DFT results

r2SCAN run on trigonal Mg3Cd3Se5Te (P3m1, trigonal) (remark: without LO-TO splitting) finished: highest zone-center phonon frequency = 313 cm-1
LDA run on trigonal Zn2SeCl2 (P-3m1, trigonal) (remark: without LO-TO splitting) finished: highest zone-center phonon frequency = 268 cm-1
HISS run on Sr2AuO4 (I4/mmm), on the lattice of Sr2CuO4 (remark: without LO-TO splitting) finished: highest zone-center phonon frequency = 936 cm-1
HSE06 run on LaLiBi2 (P4/nmm), on the lattice of LaPdBi2 (remark: without LO-TO splitting) finished: highest zone-center phonon frequency = 372 cm-1
PBEsol run on monoclinic Cs4AuCuAs2 (C2/m, monoclinic), +1.5% uniaxial deformation along [100], cell otherwise fixed (remark: without LO-TO splitting) finished: highest zone-center phonon frequency = 263 cm-1
r2SCAN run on tetragonal Ba2MgTe2Cl2 (I4/mmm, tetragonal) (remark: without LO-TO splitting) finished: highest zone-center phonon frequency = 233 cm-1
HSE03 run on FrFeF6 (R-3m) (remark: without LO-TO splitting) finished: highest zone-center phonon frequency = 683 cm-1
PBEsol run on monoclinic Cu2HgSnSTe2Se (Cm, monoclinic) (remark: without LO-TO splitting) finished: highest zone-center phonon frequency = 284 cm-1
PBEsol run on rocksalt strontium oxide (Fm-3m, cubic) (remark: without LO-TO splitting) finished: highest zone-center phonon frequency = 205 cm-1; vs expt.: highest zone-centre phonon 224.2 cm⁻¹ (TO mode)
PBEsol run on tetragonal ordered Mg0.8Cd0.2Te (I-4m2, tetragonal) (remark: without LO-TO splitting) finished: highest zone-center phonon frequency = 280 cm-1
rev-vdW-DF2 run on triclinic SiAsS (P-1, triclinic), +1.2% [100] uniaxial strain (remark: doubtful: it relaxed to a cell whose proportions differ from the given one's by over 8%; without LO-TO splitting) finished: highest zone-center phonon frequency = 518 cm-1
SevenNet-l3i5 (machine-learned potential) run on TaVTi4Ga2 (I4/mmm) (remark: doubtful: it relaxed to a cell whose proportions differ from the given one's by over 8%; without LO-TO splitting) finished: highest zone-center phonon frequency = 281 cm-1
SevenNet-0 (machine-learned potential) run on rhombohedral YInSSe (R3m, rhombohedral) (remark: without LO-TO splitting) finished: highest zone-center phonon frequency = 222 cm-1
PBEsol run on FeGa2Si (P63/mmc), -3.6% biaxial strain in the (0001) plane, other dimensions held (remark: without LO-TO splitting) finished: highest zone-center phonon frequency = 457 cm-1
r2SCAN run on LiSn2I5 (C2), +1% uniaxial strain along [100] (remark: without LO-TO splitting) finished: highest zone-center phonon frequency = 209 cm-1
HSE06 run on tetragonal CaScSb (P4/nmm, tetragonal) (remark: without LO-TO splitting) finished: highest zone-center phonon frequency = 245 cm-1